Benchmark for C2H10F7N2Ta (C2/c)

Volume. Calculations give 9.13 Å³/atom with r2SCAN+rVV10. In the lab it is 9.46 Å³/atom (100 K, diffraction).